Simulation summary

ordered SnS₁.₅Se₀.₅ in P2/m, no. 10 by LDA+SOC (remark: doubtful: it includes the strain energy of another functional's geometry) → energy of formation -0.47 eV per atom
VMoN₂ in R3̄m, no. 166 by GGA-PBEsol → volume 9.2 Å³ per atom
La₃ScO₆ in Pm, no. 6 by r2SCAN meta-GGA → density 5.902 g/cm³, mean distance to the nearest neighbour 2.251 Å, lattice constant a 6.343 Å, lattice constant b 3.921 Å, lattice constant c 6.344 Å, β of the conventional cell 95.96 °
zincblende AlP in F4̄3m, no. 216 by GW (G₀W₀@PBE) → calculated smallest direct gap 3.935 eV [measured: smallest direct gap 3.6 eV (cubic, 4.2 K, at Γ point)]
rocksalt GeTe by rSCAN → volume 26.6 Å³ per atom [measured: volume 26.81 Å³/atom (diffraction)]
Sc₃In₂AlN₆ in Cm, no. 8 by GGA-PBEsol → energy of formation -1.14 eV per atom
HfGeSi₄N₈ in Pm, no. 6, biaxially strained by -1.2% in the (001) plane by GFN1-xTB (tight binding) → energy relative to the unstrained cell 2.863 meV/atom, mean in-plane stress, positive in tension -3.231 GPa
LiAuF₂ in P4/mmm, no. 123 by GGA-PBE (remark: doubtful) → density of states within about 0.2 eV of the Fermi level 0.070 states/eV per atom
Al₄N₃P in P3m1, no. 156 by PET-MAD-S 1.6 (machine-learned potential) (remark: doubtful: it includes the strain energy of another functional's geometry) → energy of formation -0.75 eV per atom
InSb, biaxially strained by -1.5% in the (001) plane by HSE06 hybrid DFT (remark: doubtful: the result may owe much to the strain of another method's geometry) → calculated band gap 0.16 eV [measured: unstrained InSb (sphalerite, F-43m): band gap 0.18 eV (at Γ)]
ordered Ge₀.₅Si₀.₅O₂ in Cmmm, no. 65 by GGA-PBEsol → bulk modulus 270 GPa
SnS2, sheet by GGA-PBE → electron affinity 5.23 eV
PbTiO₂S in Pmm2, no. 25 by revPBE → calculated band gap 0.64 eV
ScAl₃O₆ in Cm, no. 8, biaxially strained by +1.2% in the (100) plane by WC → energy relative to the unstrained cell 2.607 meV/atom, mean in-plane stress, positive in tension 3.361 GPa
MgGeN2 in R3m, at 15 GPa by GGA-PBEsol (remark: doubtful) → shortest distance from Ge to its first shell of neighbours 1.749 Å, longest distance from Ge to its first shell of neighbours 1.749 Å
ordered InGa₀.₅Al₀.₅O₃ in P6̄m2, no. 187, biaxially strained by +1% in the (112̄0) plane by GGA-PBEsol → mean electron mass 0.23 electron masses